Calculated properties

- RbS₂SeSiTl (C2/m): r2SCAN+rVV10 distance to the next valence band 0.02 eV
- Cr₂Ga₃N₃V₄ (C2/c): r²SCAN states at the Fermi level 0.59 per eV per atom
- RbRa2Fe2F9 (P1): r2SCAN+U shifted to the HSE06 gap onset of direct absorption at 1 per μm 6.02 eV, calculated onset above band gap 2.06 eV, onset of direct absorption at 10 per μm 7.87 eV, direct absorption at 589 nm 0.00 per μm, efficiency of an ideal solar cell 0.5 μm thick by direct absorption 0.0 %
- K₃PuO₄(OH)₂·2H₂O (P2₁/c): r²SCAN elastic constant (C44) 14.3 GPa, elastic constant (C55) 18.2 GPa, elastic constant (C66) 13.9 GPa, elastic constant (C15) -1.2 GPa, elastic constant (C25) 2.7 GPa, elastic constant (C35) -1.7 GPa
- PtGe (P63/mmc): r²SCAN mean Bader charge (Pt) -0.65 e, mean Bader charge (Ge) 0.65 e
- Co₃Sc₄Zn (P4/mmm): r²SCAN plasma frequency 4.53 eV, rms Fermi velocity 4.79 ×10⁵ m/s, resistivity times mean free path 12.8 ×10⁻¹⁶ Ω m², lowest plasma frequency 4.51 eV, highest plasma frequency 4.54 eV, resistivity times mean free path along best axis 12.7 ×10⁻¹⁶ Ω m²
- KSi (potassium monosilicide) (I4₁/acd): r²SCAN mean Bader basin volume (K) 23.8 Å³, mean Bader basin volume (Si) 36.4 Å³
- Sr2VCl6 (P21/c): r2SCAN+U+rVV10 Curie Weiss temperature -0.13 K
- BN₃Sr₃ (P4/mmm): r²SCAN electron mass (in the ab plane) 0.48 m_e, electron mass (along c) 0.22 m_e
- C6HCl4NO2 (P-1): r2SCAN+rVV10 volume 15.6 Å³ per atom; vs lab value: volume 16.62 Å³/atom (293 K, diffraction)
- AlSc₂Y (P4/mmm): r²SCAN mean Bader basin volume (Y) 20.2 Å³, mean Bader basin volume (Sc) 18.5 Å³, mean Bader basin volume (Al) 37.9 Å³
- TiVSe4 (C2/m): HSE06 calculated band gap 0.00 eV
- Au₂Sr₂Zn (Immm): r²SCAN volume 26.2 Å³ per atom
- Sr5Si3 (I4/mcm): r²SCAN magnetic moment 0.02 μB per atom
- C₆H₁₈ClN₃O₇S (P31c): r2SCAN+rVV10 bulk over shear modulus 2.19, longitudinal sound speed 5.25 km/s, transverse sound speed 2.80 km/s, mean sound speed 3.12 km/s, Debye temperature 468 K, minimum lattice thermal conductivity 1.5 W/(m K)
- Lu2OsAg (Fm-3m): r²SCAN electrons per atom (filled shells, Lu 5d) 2.2, band centre from the Fermi level (filled shells, Lu 5d) -2.44 eV, electrons per atom (filled shells, Lu 4f) 14, band centre from the Fermi level (filled shells, Lu 4f) -4.51 eV, electrons per atom (filled shells, Os 5d) 7.3, band centre from the Fermi level (filled shells, Os 5d) -1.81 eV